With r2SCAN, we obtain for ScCu4In (F-43m) a bulk modulus of 128 GPa.
Calculations on WLuO4 (P2/c, No. 13) with HSE06 yield a magnetic moment per atom of 0.00 μ_B/atom.
With a search for surface states (r²SCAN), we obtain for lanthanum yttriate (LaYO3) (Ibca, No. 73) a computed in-gap extent of unoccupied surface states below the bulk CBM of 0.50 eV, a computed extent of occupied surface states into the band gap of 0.42 eV and a computed total extent of surface states into the band gap of 0.92 eV.
Calculations on PdMnSr4O8 (Cmmm, No. 65) with r2SCAN (remark: the magnetic order is undecided) yield a magnetic moment per atom of 0.22 μ_B/atom.
Calculations on CoNdC2 (Cc, No. 9) with r2SCAN yield an E_form of -0.31 eV per atom.
Calculations on Ga11CoSe30 (P1, No. 1) with r²SCAN+rVV10 yield a G of 15 GPa and an E-modulus of 36 GPa.
Calculations on Ba3TlI7 (Cmcm, No. 63) with derived from HSE06, and from the study of self-trapping (r²SCAN+rVV10, with the carrier's self-interaction removed), with any spin-orbit correction yield a computed Eg (incl. any SOC shift) − STH level depth of 2.58 eV.
With r2SCAN, we obtain for Zr3O (11-21) (P6322, No. 182) a hydrogen adsorption energy calculated with the r²SCAN functional of -1.31 eV.
Calculations on β-Zr2N2S with HSE06 yield an E_form of -1.89 eV per atom.
With r2SCAN, we obtain for AgRuY2 (P4/mmm, No. 123) a density of 7.38 g/cc, an energy relative to the most stable decomposition products of -34 meV per atom, a cohesive energy per atom of 4.75 eV per atom and a density of states at the Fermi level of 0.53 per eV per atom.
Calculations on AlGa3N4 (Pm, No. 6) (ion: Cu, by: interstitial, directions: 1) with a learned potential (on structures that it relaxed and DFT didn't) yield a MLIP migration barrier of interstitial Cu along the lowest-energy path of 1.088 eV.
Calculations on stannite InZn2CuS4 (110) (I-42m, No. 121) with r²SCAN+rVV10 yield a specific surface energy of 0.69 J/m2.
In the lab, Y (P63/mmc) shows a volume of 33.01 Å³/atom (diffraction). With r2SCAN, we obtain for fcc yttrium (Fm-3m, No. 225) (treated as non-magnetic) a volume per atom of 33.2 Å3/atom.
With r2SCAN, we obtain for Te as a dilute alloying solute in ditungsten trinitride (W2N3) (Cm, No. 8) a solution energy of Te on the N site of 4.46 eV, an E_sol(Te_N) at the solubility limit of 4.60 eV and a Te_N defect relaxation volume ΔV_rel of 12.3 Å³.
With PBEsol, we obtain for Y2ZrN3 (P-3m1) a weighted surface energy of the Wulff shape of 1.279 J/m2, an area fraction of the dominant facet family in the Wulff shape of 100 %, a Wulff shape flatness of 1, an elongation of the Wulff polyhedron of 1.01, a sphericity of the equilibrium crystal shape of 0.81 and a formation energy of a 5 nm nanoparticle of -1.744 eV per atom.
With TASK, we obtain for VCa3N3 (Cmcm, No. 63) a TASK-calculated energy separation between the lowest direct gap and the fundamental gap of 0.12 eV.
Calculations on CdI2-type vanadium(II) iodide (0001) with r²SCAN+rVV10 yield an IP of 5.25 eV.
Calculations on BiY4S2 (Cmcm, No. 63) with r²SCAN+rVV10 yield a magnetic moment per atom of 0.00 μ_B/atom.
With r2SCAN, we obtain for the (001) surface of ZrW2O8 (C2/c) an IP of 8.31 eV.
With r2SCAN, we obtain for BaGa2GeSe6 (P1) an E_form of -0.98 eV per atom.
With r2SCAN, we obtain for interstitial Cu in HfZr4C5 (I4/mmm) a Cu binding energy (one added atom) of -4.78 eV, a relaxation volume of one Cu interstitial of 15.7 Å³ and a change in total magnetic moment of the cell on adding one Cu atom of 0.00 μB.
Calculations on ZnAl2O4 spinel (Fd-3m) (gap: G0W0) with the Bethe-Salpeter equation (on r²SCAN's bands) yield a Bethe-Salpeter binding energy Eb of the first singlet exciton of 0.458 eV, an energy offset ΔE of the lowest optically bright exciton from the lowest singlet state of 0.000 meV, an energy spacing from the lowest singlet exciton (S1) to the first nondark one of 0.000 meV, a total oscillator strength per unit volume of the lowest-energy bright exciton of 3.45 per nm³ and an oscillator strength of the first bright exciton along its strongest polarization direction of 3.4 per nm³.
Calculations on Bi11In20SbSe48 (F222) (no spin) with HSEsol yield a volume per atom of 27.7 Å3/atom.
With HSE06, we obtain for potassium hexahydroxostannate (K2Sn(OH)6) (R-3, No. 148) an E_form of -1.38 eV per atom.
Calculations on Mg3SeS2 (13-3) (Cc, No. 9) with r2SCAN yield a specific surface energy of 0.62 J/m2.
With r²SCAN+rVV10, we obtain for NaBi3Se5 (C2/m) a G of 19 GPa and an E-modulus of 49 GPa.
Calculations on Ga5Rh3Ca2 (121) (Ibam, No. 72) with r2SCAN yield a WF of 3.05 eV.
Calculations on TmPb2SbO6 (C2/c, No. 15) with r2SCAN yield a bulk modulus of 128 GPa.
With r²SCAN+rVV10, we obtain for Ga3KGe (110) (I4mm, No. 107) a specific surface energy of 0.82 J/m2.
Calculations on MgCuO2 (Cmme, No. 67) with r2SCAN yield a Wulff shape flatness of 1, an area fraction of the dominant facet family in the Wulff shape of 74 % and a sphericity of the equilibrium crystal shape of 0.80.
With r²SCAN+U, we obtain for CaTiMoP3O12 (R3c, No. 161) a density of 3.25 g/cc and an energy relative to the most stable decomposition products of 14 meV per atom.
With r2SCAN, we obtain for the (110) surface of MgPtBi (F-43m) a WF of 4.28 eV.